DFT results

Compound, Symmetry, Case, Functional, Result, measured
RbCdSb, P4/nmm, on the lattice of KCdSb, PBEsol, C33 51.81 GPa; C44 6.38 GPa; Voigt-Reuss-Hill Poisson ratio ν_VRH 0.339; polycrystalline longitudinal sound velocity 2.926 km/s; transverse sound velocity vt of the polycrystalline aggregate 1.443 km/s; elastic Debye temperature θD 153.3 K, -
rhombohedral scandium gallium oxide (ScGaO3), R32, -, PBEsol, C33 289.4 GPa; C44 78.36 GPa; Voigt-Reuss-Hill Poisson ratio ν_VRH 0.317; polycrystalline longitudinal sound velocity 7.860 km/s; transverse sound velocity vt of the polycrystalline aggregate 4.068 km/s; elastic Debye temperature θD 616.3 K, -
tetragonal WSiAs, P4/nmm, -, PBEsol, C33 312.7 GPa; C44 99.21 GPa; Voigt-Reuss-Hill Poisson ratio ν_VRH 0.302; polycrystalline longitudinal sound velocity 5.354 km/s; transverse sound velocity vt of the polycrystalline aggregate 2.853 km/s; elastic Debye temperature θD 382.8 K, -
chalcopyrite magnesium silicon nitride, -, -, PBEsol, C33 195.1 GPa; C44 169.3 GPa; Voigt-Reuss-Hill Poisson ratio ν_VRH 0.273; polycrystalline longitudinal sound velocity 9.913 km/s; transverse sound velocity vt of the polycrystalline aggregate 5.541 km/s; elastic Debye temperature θD 835.7 K, "MgSiN2 (Pna21): Poisson's ratio = 0.246 (powder), longitudinal speed of sound = 10.33 km/s (polycrystal), transverse speed of sound = 5.99 km/s (polycrystal), Debye temperature = 900 K (polycrystal, from elastic constants)"
trigonal MgSiNSb, P3m1, -, RPBE, C33 95.34 GPa; C44 15.19 GPa, -
tetragonal ordered MgS0.5Se0.5, P-4m2, -, PBEsol, C33 63.73 GPa; C44 24.34 GPa; Voigt-Reuss-Hill Poisson ratio ν_VRH 0.359; polycrystalline longitudinal sound velocity 5.231 km/s; transverse sound velocity vt of the polycrystalline aggregate 2.450 km/s; elastic Debye temperature θD 283.5 K, -
alpha-germanium telluride, -, -, LDA, C33 64.17 GPa; C44 46.52 GPa; Voigt-Reuss-Hill Poisson ratio ν_VRH 0.197; polycrystalline longitudinal sound velocity 3.862 km/s; transverse sound velocity vt of the polycrystalline aggregate 2.372 km/s; elastic Debye temperature θD 265.2 K, "Poisson's ratio = 0.25 (rhombohedral, ceramic, 300 K, derived from ultrasonic sound velocities), longitudinal speed of sound = 3437 m/s, transverse speed of sound = 1.8 km/s (polycrystal, resonant ultrasound spectroscopy), Debye temperature = 215.3 K (rhombohedral, ceramic, 300 K, from elastic constants, derived from ultrasonic sound velocities)"
cristobalite-type germanium dioxide, P4_12_12, -, PBEsol, C33 40.61 GPa; C44 43.15 GPa, -
hexagonal lead beryllium oxide (PbBe3O4), P-62c, -, PBE, C33 256.5 GPa; C44 47.67 GPa; Voigt-Reuss-Hill Poisson ratio ν_VRH 0.294; polycrystalline longitudinal sound velocity 6.227 km/s; transverse sound velocity vt of the polycrystalline aggregate 3.365 km/s; elastic Debye temperature θD 508.8 K, -
trigonal ordered Hf0.5Ti0.5Se2, P-3m1, -, PBE+D3(BJ), C33 53.17 GPa; C44 17.75 GPa; Voigt-Reuss-Hill Poisson ratio ν_VRH 0.204, -
trigonal ordered Cd0.5Zn0.5S0.75Se0.25, P3m1, -, r2SCAN, C33 125.7 GPa; C44 19.11 GPa; Voigt-Reuss-Hill Poisson ratio ν_VRH 0.341; polycrystalline longitudinal sound velocity 4.431 km/s; transverse sound velocity vt of the polycrystalline aggregate 2.179 km/s; elastic Debye temperature θD 256.0 K, -
hexagonal ordered Al0.5InGa0.5O3, P-6m2, -, PBE, C33 274.6 GPa; C44 97.27 GPa; Voigt-Reuss-Hill Poisson ratio ν_VRH 0.303; polycrystalline longitudinal sound velocity 6.828 km/s; transverse sound velocity vt of the polycrystalline aggregate 3.632 km/s; elastic Debye temperature θD 533.6 K, -